Calculated properties

RuNi [R-3m]
functional: DFT-r2SCAN
volume: 12 A^3/atom

B5PAsSb3 [R3m], +0.75% biaxial strain in the (10-10) plane
functional: DFT-HSE06
volume: 16 A^3/atom

Sr2Al3 [Fdd2]
functional: PET-OMAD-S (machine-learned potential)
volume: 27 A^3/atom

TiTa2Mo [Immm]
functional: DFT-r2SCAN
volume: 17 A^3/atom

ScZrRuCo [P4mm], -1.2% biaxial strain in the (100) plane
functional: DFT-r2SCAN
volume: 16 A^3/atom

Ga3AlN3As [P3m1]
functional: DFT-PBEsol
volume: 14 A^3/atom

Sn5Pb4Si3 [P3m1]
functional: PET-MAD-S 1.6 (machine-learned potential)
volume: 33 A^3/atom

Ba2LaRuO6 [P-1]
functional: r2SCAN+rVV10
remark: not the ground state
volume: 16 A^3/atom
measured: volume 15.59 Å³/atom (diffraction)

W2IrCo [Pmmm]
functional: DFT-PBEsol
volume: 14 A^3/atom

Tl4H4Te3Se [P1]
functional: SevenNet-l3i5+D3(BJ) (machine-learned potential)
volume: 28 A^3/atom

MgZnTe2 [R3m], +1.5% biaxial strain in the (0001) plane
functional: DFT-r2SCAN
volume: 32 A^3/atom

SrAl4S7 [C2/c], -1% uniaxial strain along [010]
functional: PET-MAD-S 1.6 (machine-learned potential)
volume: 24 A^3/atom

Co3Si [Pm-3m], -0.75% biaxial strain in the (111) plane
functional: DFT-r2SCAN
volume: 11 A^3/atom

silicon(IV) oxide [P21/c], +1.5% biaxial strain in the (100) plane
functional: MACE-MPA-0 (machine-learned potential)
volume: 16 A^3/atom
measured: unstrained SiO2 (P3121): volume 12.56 Å³/atom (diffraction)

cubic perovskite calcium metastannate [Pm-3m]
functional: DFT-r2SCAN
volume: 13 A^3/atom
measured: volume 10.97 Å³/atom (diffraction)

Ga2LuAlS6 [R3]
functional: r2SCAN+SOC
volume: 20 A^3/atom

GaAlB2N4 [R3m], +1% biaxial strain in the (0001) plane
functional: DFT-r2SCAN
volume: 9 A^3/atom

Pd5In [P4/mmm]
functional: DFT-HSE06
volume: 16 A^3/atom

PtGeTe [Pmn21]
functional: DFT-PBEsol
volume: 21 A^3/atom

CuAu-ordered AlGaN2
functional: PET-MAD-S 1.6 (machine-learned potential)
volume: 11 A^3/atom

MgHg2Se2Te [Imm2]
functional: PET-OMat-S (machine-learned potential)
volume: 32 A^3/atom

Cd3Zn2Se2Te3 [Imm2]
functional: Stillinger-Weber (force field)
volume: 29 A^3/atom

ZrAg5 [P-62m]
functional: DFT-HSE06
volume: 18 A^3/atom

Zr5VAu2 [P-4m2]
functional: r2SCAN+D3(BJ)
remark: not the ground state
volume: 20 A^3/atom